First-principles data

FeAg3F7 (Cmmm), +3.6% shear strain between [100] and [001]
functional: HSE06 hybrid DFT
net magnetic moment: 0.36 μB per atom

Ag2CuFeO4 (#10)
functional: DFT (PBEsol)
net magnetic moment: 0.14 μB per atom

Co2FeMn3Ni6 (#25), +2% equibiaxial strain in (001), other strain components zero
functional: HISS
net magnetic moment: 1.84 μB per atom

Lu2IrCo (P4/mmm), at 5 GPa
functional: vdW-DF-cx
net magnetic moment: 0.08 μB per atom

BaCoHO2 (#123)
functional: DFT-LDA
net magnetic moment: 0.36 μB per atom

Fe4N3 (#139), ferromagnetic (100) sheets with alternating magnetization
functional: rMS-RPBEl
net magnetic moment: 0.00 μB per atom

Au4Cr (#87), ↑↑↓ spin order
functional: r2SCAN meta-GGA
net magnetic moment: 0.27 μB per atom

Al2Ir2MnRuZr2 (#115)
functional: HSE06 hybrid DFT
net magnetic moment: 0.62 μB per atom

CdCrF6 (R-3)
functional: HISS
net magnetic moment: 0.25 μB per atom

ordered MnIr2In0.5Al0.5 (#123)
functional: r2SCAN meta-GGA
net magnetic moment: 1.04 μB per atom

GeNi5 (#12), +2% (100) biaxial strain
functional: vdW-DF2
net magnetic moment: 0.12 μB per atom

Au5Pu (#191)
functional: DFT (PBEsol)
net magnetic moment: 0.96 μB per atom

AsTeU (#129)
functional: optB86b-vdW
net magnetic moment: 0.76 μB per atom
expt.: AsTeU (I4/mmm): saturation moment per atom = 0.43 μB (magnetization)

Co2FeHf2 (#71)
functional: r2SCAN meta-GGA
net magnetic moment: 0.64 μB per atom

FeO6RuSb2 (#8), uniaxial [100] strain of -4.5%
functional: r2SCAN meta-GGA
net magnetic moment: 0.60 μB per atom

Mn4Ni5 (I4/mmm)
functional: r2SCAN meta-GGA
remark: not the ground state
net magnetic moment: 2.02 μB per atom